## σ-Ta₂Al
r²SCAN results
cell volume per atom: 17.0 Å³ per atom

## wurtzite ZnTe (space group P63mc)
AM05 results
computed smallest direct gap: 1.333 eV
lab value: ZnTe (P63mc): band gap 2.3 eV (nanostructure, micro-photoluminescence of single nanowires at room temperature)

## YLu2ScO6 (space group R3), -0.5% biaxial strain in the (11-20) plane
PBEsol results
strain energy: 0.648 meV per atom
mean in-plane stress σ∥ (positive = tensile): -1.221 GPa

## ordered Sn₀.₀₆₂₅Ge₀.₀₆₂₅Si₀.₈₇₅ (space group P4̄m2, No. 115)
GFN1-xTB (tight binding) results
VRH shear modulus G: 41.37 GPa
modulus of elasticity (Hill average): 106.2 GPa
single-crystal elastic constant C11: 142.2 GPa
single-crystal elastic constant C12: 41.71 GPa
single-crystal elastic constant C13: 61.74 GPa
single-crystal elastic constant C33: 123.0 GPa

## tetragonal SrTiO3 (space group I4/mcm), +0.75% biaxial strain in the (001) plane
PBEsol results
strain energy: 1.191 meV per atom
mean in-plane stress σ∥ (positive = tensile): 2.434 GPa

## wurtzite indium(III) phosphide
PBEsol results
computed smallest direct gap: 0.635 eV
lab value: InP (P63mc): band gap 1.42 eV (nanostructure, 300 K, photoluminescence)

## K₂Bi₂Cr₂O₇ (space group C2/m, No. 12)
PBE+U results
a: 10.14 Å
cell length b: 6.375 Å
lattice constant c: 8.283 Å
angle between the a and c axes of the conventional cell: 91.00 deg

## Ta5TiC6 (space group C2/m), +2.4% biaxial strain in the (001) plane, other dimensions held
PBE results
density of electronic states g(E) within roughly 0.4 eV on either side of the Fermi level: 0.318 states/eV per atom

## CdZnTe2 (space group R3m), +1.12% shear strain between [1-100] and [11-20]
revPBE+D3(BJ) results
mh* (harmonic average over directions): 0.190 m₀
strain energy: 0.233 meV per atom
τ: 0.210 GPa

## CoAg₃ (space group P6̄m2, No. 187), +2% biaxial strain in the (0001) plane
PBE results
(0001) out-of-plane strain: -1.801 %

## ordered Ge₀.₅Si₂.₅N₄ (space group F4̄3m, No. 216)
PW91 results
computed smallest direct gap: 3.539 eV

## CoNi₃Si₈ (space group C2/m, No. 12)
LDA results
density of electronic states g(E) within roughly 0.4 eV on either side of the Fermi level: 0.202 states/eV per atom

## cubic perovskite BaMoO3 (space group Pm-3m)
r2SCAN+SOC results
density of electronic states g(E) within roughly 0.2 eV on either side of the Fermi level: 0.369 states/eV per atom

## RuFe (space group Cmmm, No. 65), at 12 GPa
PBE results
a: 2.805 Å
cell length b: 4.293 Å
lattice constant c: 4.166 Å
crystal density: 10.39 g/cm3
average nearest-neighbour interatomic distance: 2.511 Å
distance from iron to the closest atom in its first coordination shell: 2.511 Å

## ordered CuIn₀.₅Al₀.₅O₂ (space group C2/m, No. 12)
PBEsol results
electron effective mass m*: 0.53 m₀

## ScGaAlN₃ (space group P3m1, No. 156)
PBE results
remark: doubtful: it includes the strain energy of another functional's geometry
ΔEf: -0.96 eV/atom

## Al (space group Fm-3m)
PBEsol results
incompressibility: 83 GPa
lab value: bulk modulus 75 GPa (293 K)

## Ni2In-type dicobalt germanide
WC results
density of electronic states g(E) within roughly 0.2 eV on either side of the Fermi level: 1.107 states/eV per atom

## Au₃Cd₂ (space group C2/m, No. 12), +0.5% uniaxial strain along [010]
PBEsol results
density of electronic states g(E) within roughly 0.2 eV on either side of the Fermi level: 0.269 states/eV per atom
strain energy: -0.001 meV per atom
axial stress under uniaxial loading (tensile positive): 0.185 GPa

## LiAlNb₂O₆ (space group Pmm2, No. 25), at 8 GPa
PBEsol results
cell volume per atom: 10.7 Å³ per atom

## WMoO6 (space group Pmn21), +1% biaxial strain in the (010) plane
rev-vdW-DF2 results
cell volume per atom: 12.8 Å³ per atom

## SnMoO₅ (space group Amm2, No. 38)
LDA results
remark: doubtful
density of electronic states g(E) within roughly 0.2 eV on either side of the Fermi level: 0.130 states/eV per atom

## ReMoO6 (space group P4212), on the lattice of WMoO6
PBEsol results
density of electronic states g(E) within roughly 0.4 eV on either side of the Fermi level: 0.220 states/eV per atom

## ordered Cs₀.₅Li₀.₅TaO₃ (space group Pmm2, No. 25)
HSE06@PBE results
computed smallest direct gap: 5.384 eV